HgCd2SSe2 [Imm2, No. 44], gallium substituting for mercury, 1 in 5 by GGA-PBEsol -> length of lattice vector a 4.221 angstrom, b 4.295 angstrom, lattice parameter c 17.86 angstrom, average of the 4 shortest interatomic distances from the doping site 2.419 angstrom, per-atom volume change ΔV/V_0 -0.675 %
SnSi13 [R3, No. 146] by r²SCAN -> length of lattice vector a 10.32 angstrom, lattice parameter c 9.561 angstrom
Sb2SeTe2 [R3m] by PBE+D3(BJ) -> length of lattice vector a 4.190 angstrom, lattice parameter c 58.53 angstrom, ρ 6.469 g/cm³, average nearest-neighbor distance 2.968 angstrom, mean interlayer distance 9.755 angstrom
ZnMgO2 [P4/mmm, No. 123] by r²SCAN -> length of lattice vector a 2.999 angstrom, lattice parameter c 4.235 angstrom, ρ 5.305 g/cm³, average nearest-neighbor distance 2.117 angstrom, shortest interatomic distance 2.117 angstrom
Cd6S5Se [P3m1], P substituting for Se, 1 in 4 by r²SCAN -> length of lattice vector a 4.174 angstrom, lattice parameter c 20.54 angstrom, average of the 4 shortest interatomic distances from the doping site 2.517 angstrom, per-atom volume change ΔV/V_0 -0.521 %
K2NiF4-type barium orthoplumbate by GGA-PBEsol -> length of lattice vector a 4.315 angstrom, lattice parameter c 13.20 angstrom, ρ 7.378 g/cm³, average nearest-neighbor distance 2.266 angstrom, shortest interatomic distance 2.155 angstrom; vs measured: a = 4.296, c = 13.3 Å (diffraction), density = 7.34 g/cm³ (tetragonal)
YBa2Cu3O7 [Pmmm], Cl substituting for O (site 3 of 4), 7.14% Cl by r²SCAN -> length of lattice vector a 3.802 angstrom, b 3.896 angstrom, lattice parameter c 13.26 angstrom, average of the 2 shortest interatomic distances from the doping site 2.299 angstrom, per-atom volume change ΔV/V_0 14.08 %
hafnium(IV) silicate [F-43m, No. 216] by GGA-PBEsol -> length of lattice vector a 8.200 angstrom